Computed values

Crystal, Symmetry, System, Functional, Remark, Result, experiment
GaRhRuZr, F-43m, "(110) facet, film thickness 6.6 Å", r²SCAN, -, work function 4.20 eV, -
ordered MgZr0.5Ti0.5, P4mm, "(110) facet, film thickness 4.2 Å", EAM (force field), -, surface energy 1.08 J/m², -
Sr2Ca3IrPd, P-1, -, WC, doubtful: it includes the strain energy of another functional's geometry, energy of mixing from Sr2Ca3Ir2 and Sr2Ca3Pd2 in the C2/m structure -11.15 meV/atom, -
cubic FeGe, -, -, PBEsol, -, density of states within about 0.4 eV of the Fermi level 0.866 states/eV per atom; spin polarisation near the Fermi level -45.53 %; largest spin moment on one atom 1.115 μB, "ordered moment 1 μB (cubic B20, for Fe, quoted from earlier work)"